- PbBa₂TeO₆ (R3̄): r²SCAN+rVV10 cell volume per atom 16.0 Å³ per atom
- GdTi₃B₄O₁₂ (R32): r2SCAN cell volume per atom 10.4 Å³ per atom
- BeBaSi₂O₆ (P2₁/c): r2SCAN formation energy -3.11 eV per atom
- ZrFr₂As₂ (Ibam): r²SCAN+rVV10 cell volume per atom 40.9 Å³ per atom
- V₃S₄ (C2/m): r2SCAN cell volume per atom 16.6 Å³ per atom [experimental value: volume 15.62 Å³/atom (diffraction)]
- Co₂YBaO₅ (P4/mmm): r²SCAN+U+rVV10 cell volume per atom 12.5 Å³ per atom [experimental value: volume 12.61 Å³/atom (diffraction)]
- NaIO₃ (Pnma): PBE theoretical smallest direct band-gap energy Eg,dir 3.93 eV
- ScNaF₄ (I4₁/amd): HSE06 theoretical smallest direct band-gap energy Eg,dir 8.01 eV
- CsBaI3 (Cmcm): HSE06 theoretical band gap 4.59 eV
- As₃S₆I (P1̄): r²SCAN+D4 crystal lattice energy 122.3 kJ mol⁻¹
- BiAgCa (P6₃mc): the RPA on formation and cohesion (on PBEsol's orbitals) cohesive energy E_coh from ACFDT-RPA 2.85 eV per atom, random-phase-approximation (RPA) formation energy -0.61 eV per atom
- WLi₂S₄ (I4̄): r2SCAN formation energy -0.96 eV per atom
- alpha-MnS (Fm3̄m): PBE rigidity modulus 41 GPa, modulus of elasticity 105 GPa
- K3Au5In (Imma): r2SCAN cell volume per atom 25.9 Å³ per atom [experimental value: volume 25.80 Å³/atom (293 K, diffraction)]
- CuI (P3m1): HSE06 theoretical band gap 2.95 eV [experimental value: CuI (F-43m): band gap 2.95 eV (298 K)]
- NbMnSi (P-62m): PBE bulk modulus B 184 GPa